Simulation summary

| Compound | Space group | Case | Method | Remark | Result | measured |
|---|---|---|---|---|---|---|
| ordered Sn0.75Ge0.25O2 | P2, #3 | -1% [010] uniaxial strain | rSCAN | doubtful | hole effective mass m_h* harmonically averaged over directions 2.213 mₑ | - |
| Mo2WTiSi8 | I-4m2, #119 | - | PBE | - | E_form -0.4 eV/atom | - |
| CuAu-I-type PtMn | - | - | PBE | doubtful: the run may have ended in a false, metastable or unconverged electronic or spin state | average DOS within approximately ±0.4 eV of the Fermi level 0.460 states/eV per atom; maximum site-projected spin moment 4.053 μB | ordered moment = 4.3 μB (for Mn, at room temperature) |
| ordered InSe0.5S0.5 | P-3m1, #164 | - | LDA | - | calculated electronic band gap 0.4 eV | - |
| VMnP2S6 | C2 | - | rVV10 | - | effective mass of electrons 1.52 mₑ | - |
| Ge5SiN8 | F-43m | -3% biaxial strain in the (001) plane, other dimensions held | PBE | doubtful | hole effective mass m_h* harmonically averaged over directions 0.701 mₑ; strain energy E_s 32.92 meV/atom | - |
| PdNi3 | Cmmm, #65 | - | LDA | - | atomic volume 11 Å³ per atom | - |
| TiAl2SrO6 | Imm2, #44 | - | PBE | doubtful | effective mass of electrons 2.84 mₑ | - |
| RuCoPtAl3 | P4mm | - | PBEsol | - | average DOS within approximately ±0.2 eV of the Fermi level 0.365 states/eV per atom; spin polarisation of the electronic states near the Fermi level 4.51 %; maximum site-projected spin moment 0.237 μB | - |
| TiYAl2O6 | R32 | - | PBEsol | - | E_form -3.1 eV/atom | - |
| IrMo2HfO8 | C2/m, #12 | - | PBE | - | crystal density 8.143 g/cm3; nearest-neighbor distance averaged over all atoms 2.007 Å; a-axis lattice constant 9.454 Å; b-axis lattice constant 6.279 Å; lattice constant c 4.745 Å; lattice angle β of the conventional cell 90.06 ° | - |
| In2GaAlAs4 | Cm | - | revTPSS | - | calculated electronic band gap 0.3 eV | - |
| NiPdCo6 | Pm, #6 | under biaxial strain of -1.5% in the (001) plane | PBEsol | doubtful | strain energy E_s 8.104 meV/atom | - |
| orthorhombic GaLiSe2 | - | - | PBEsol | - | E_form -0.9 eV/atom | - |
| NbHfPb2O6 | Fm-3m, #225 | - | PET-OMAD-S (machine-learned potential) | - | atomic volume 14 Å³ per atom | - |
| orthorhombic ZnGeN2 | Pna21, #33 | under biaxial strain of +3% in the (001) plane | PBEsol | - | effective mass of electrons 0.16 mₑ | - |